{"compound": "cubic germanium telluride", "space_group": "#225", "experiment": "volume = 26.81 Å³/atom (diffraction)", "method": "PBEsol", "volume per atom [A^3/atom]": 25.6}